{"compound": "Cs3RbKI5", "space_group": "R3m", "method": "G0W0 with spin-orbit coupling", "theoretical bandgap [eV]": 6.14}
{"compound": "NaLiPb2Te3", "space_group": "R3m", "method": "DFT-r2SCAN", "ε_inf": 10.19, "min ω_opt(Γ) [cm-1]": 34, "highest zone-centre vibrational frequency including the LO shift [cm-1]": 323, "mean polar phonon frequency [cm-1]": 42}
{"compound": "Ti2CH2", "space_group": "P-3m1", "method": "r²SCAN+rVV10", "enthalpy of formation [eV/atom]": -0.86}
{"compound": "KAsF6", "space_group": "R3m", "method": "r²SCAN+rVV10", "net magnetization [μB per atom]": 0.00}
{"compound": "HfGeSe", "space_group": "P4/nmm", "method": "linear response in PBEsol", "λ": 0.14}
{"compound": "NaGeP", "space_group": "R3m", "method": "DFT-r2SCAN", "volume [A^3/atom]": 21.9}
{"compound": "Ag2CuAsS4", "space_group": "Pc", "method": "DFT-HSE06", "theoretical minimum direct band gap [eV]": 1.35}
{"compound": "Ca2BeSi3N6", "space_group": "P1", "method": "DFT-PBE", "net magnetization [μB per atom]": 0.00}
{"compound": "Ga2GeSiS2", "space_group": "P21/m", "method": "DFT-r2SCAN", "CBM effective mass [m_e]": 0.25}
{"compound": "LiSrP", "space_group": "P4/nmm", "method": "r²SCAN+rVV10 with independent particles and HSE06's gap, at long wavelengths", "static birefringence Δn (IPA)": 0.044, "static refractive index in the independent-particle approximation": 2.68}
{"compound": "IO3", "space_group": "R-3", "method": "DFT-r2SCAN", "enthalpy of formation [eV/atom]": 0.01}
{"compound": "h-HfRuP", "method": "DFT-r2SCAN", "hyperbolic bandwidth [eV]": 0.00, "metric chroma (C*)": 2, "L* colour parameter": 77, "red–green coordinate a*": -1, "CIELAB yellow-blue coordinate b*": 2, "lowest of the three principal plasma energies [eV]": 2.05}
{"compound": "ThZn2C2", "space_group": "P-3m1", "method": "DFT-r2SCAN", "G-modulus [GPa]": 92.8, "Young modulus [GPa]": 231}
{"compound": "Sr3Au2Te2", "space_group": "R-3m", "method": "r²SCAN, from the Fermi surface", "⟨ω_p⟩ [eV]": 1.98}
{"compound": "G-phase Nb6Ni16Ge7", "system": "element: Ni", "method": "r²SCAN, with a core hole", "mean Ni 2p3/2 BE (with core hole) [eV]": 852.64, "range of Ni 2p3/2 core-level binding energies across sites [eV]": 0.06}
{"compound": "SrCu2O2", "space_group": "I41/amd", "method": "DFT-HSE06", "theoretical bandgap [eV]": 3.18, "expt.": "band gap 3.2 eV (p-type)"}
{"compound": "Lu2MgSe4", "space_group": "R-3m", "system": "temperature: 300, bands: hse06, carriers: holes, doping: 19", "method": "AMSET (r²SCAN's bands fitted to HSE06's, with spin-orbit coupling)", "AMSET-predicted Seebeck coefficient α at n_h = 10¹⁹ cm⁻³ and T = 300 K [uV/K]": 292}
{"compound": "ThGe", "space_group": "Fm-3m", "method": "DFT-r2SCAN", "volume [A^3/atom]": 28.3, "expt.": "volume 27.45 Å³/atom (diffraction)"}
{"compound": "Rb2PtTe2", "space_group": "Immm", "method": "r²SCAN+rVV10", "min ω_opt(Γ) [cm-1]": 42, "highest zone-centre vibrational frequency including the LO shift [cm-1]": 185}
{"compound": "NaLi2Zn3P3", "space_group": "Imm2", "method": "DFT-HSE06", "theoretical minimum direct band gap [eV]": 2.20}
{"compound": "TiBe2", "space_group": "Fd-3m", "method": "DFT-PBE", "highest magnetic moment on any atom [μB]": 0.77, "μ_0M [T]": 0.39, "magnitude of the spin polarization at the Fermi level [%]": 19, "FM stabilisation energy against the most favourable competing order [meV per magnetic atom]": 38}
{"compound": "Bi4Au2O9", "space_group": "P-421c", "method": "r²SCAN+rVV10", "enthalpy of formation [eV/atom]": -1.00}
{"compound": "LaIBr2", "space_group": "Pmmn", "method": "r²SCAN+rVV10", "net magnetization [μB per atom]": 0.00}
{"compound": "LuCuSeS", "space_group": "P21/m", "method": "r²SCAN+D4", "enthalpy of formation [eV/atom]": -1.45}
{"compound": "ReRh2", "space_group": "Cmcm", "method": "isotropic Eliashberg theory in PBEsol", "isotropic Eliashberg T_c [K]": 0.1}
{"compound": "CsTi2As2H", "space_group": "P4/mmm", "method": "DFT-PBEsol", "intrinsic (phonon-limited) resistivity along the easy transport direction at room temperature [uOhm cm]": 33.62, "resistivity anisotropy ρ_max/ρ_min": 4.25, "Ziman resistivity ρ_e-ph at T = 77 K [uOhm cm]": 5.92, "temperature coefficient of resistivity (TCR) due to electron-phonon scattering at room temperature [% per K]": 0.38, "Drude relaxation time at room temperature [fs]": 11.2, "PBEsol plasma energy [eV]": 3.11}
{"compound": "Ca11Sb10", "space_group": "I4/mmm", "method": "r²SCAN+rVV10", "enthalpy of formation [eV/atom]": -1.13}
{"compound": "LiPHF5", "space_group": "P4/n", "method": "DFT-HSE06", "theoretical minimum direct band gap [eV]": 9.77}
{"compound": "LiRuIn2", "space_group": "Fm-3m", "system": "compare: mixture", "method": "DFT-PBEsol", "PBEsol equilibrium volume [A^3/atom]": 16.58, "PBEsol formation enthalpy ΔH_f at 0 K [eV/atom]": -0.162, "expt.": "volume 16.69 Å³/atom (diffraction)"}
{"compound": "Hf3AsSe3", "space_group": "P63/m", "method": "DFT-PBEsol", "enthalpy of formation [eV/atom]": -1.22}
{"compound": "TlF", "space_group": "Pbcm", "method": "r²SCAN+rVV10", "theoretical bandgap [eV]": 3.11}
{"compound": "K2HfS2F2", "space_group": "C2/m", "method": "r²SCAN with spin-orbit coupling", "VBM spin splitting (r2SCAN) [meV]": 0.000, "Rashba parameter at the VBM (r2SCAN) [eV Å]": 0.00, "r2SCAN spin splitting at the conduction band minimum [meV]": 0.000, "r2SCAN Rashba coefficient α_R at the CBM [eV Å]": 0.00, "valley splitting Δ_v of the valence band edge at the r²SCAN level [meV]": 0.000}